Simulation summary

Calculations on WSTe (R3m) (R3m order with 40% unlike pairs) with PBE+D3(BJ) yield a mean atomic volume of 20.6 A^3/atom.

With GFN1-xTB (tight binding), we obtain for CuAu-ordered GaInP2 (+1.6% biaxial strain in the (001) plane) a mean atomic volume of 24.4 A^3/atom.

Calculations on austenite (Fe) with r2SCAN (remark: not the ground state; doubtful) yield a mean atomic volume of 12.1 A^3/atom. Measurements on Fe (Fm-3m) find a volume of 11.58 Å³/atom (diffraction).

With PBE, we obtain for rhombohedral GeS (No. 160) (-1% uniaxial strain along [0001]) a mean atomic volume of 20.9 A^3/atom. In the lab, unstrained GeS (Pnma) shows a volume of 20.48 Å³/atom (diffraction).

Calculations on tetragonal Al6P5As (No. 115) (at 3 GPa) with PBE+D3(BJ) yield a mean atomic volume of 20.2 A^3/atom.

With MACE-MPA-0+D3(BJ) (machine-learned potential), we obtain for rhombohedral InGa2Al2N5 (No. 160) a mean atomic volume of 11.7 A^3/atom.

Calculations on nickeline (NiAs) with PBE yield a mean atomic volume of 14.5 A^3/atom. When NiAs (P63/mmc) is measured, the volume is 14.07 Å³/atom (diffraction).

Calculations on ZrSi3C4 (P3m1) with MACE-MPA-0 (machine-learned potential) yield a mean atomic volume of 12.0 A^3/atom.

With SevenNet-l3i5 (machine-learned potential), we obtain for MgCdTe2 (P3m1) a mean atomic volume of 35.5 A^3/atom.

With PBE, we obtain for PbSrZrSnO6 (P4/mmm) a mean atomic volume of 14.5 A^3/atom.

With PBE+D3(BJ), we obtain for trigonal NbMo3S7Se (No. 156) a mean atomic volume of 17.9 A^3/atom.

Calculations on tetragonal SnBi2Te4 (No. 119) (+1% uniaxial strain along [001]) with PBE yield a mean atomic volume of 36.2 A^3/atom.